{"formula": "In₂SbAs", "sg": "I4̄2d", "expt.": "InAs0.50Sb0.50 (alloy, zinc blende, F-43m): band gap 0.11 eV (film, 5 K, magneto-infrared transmission)", "xc": "r2SCAN+rVV10", "computed band gap Eg [eV]": 0.1}
{"formula": "ScPbRbBr₆", "sg": "P3̄1c", "xc": "HSE06 hybrid DFT", "computed band gap Eg [eV]": 4.3}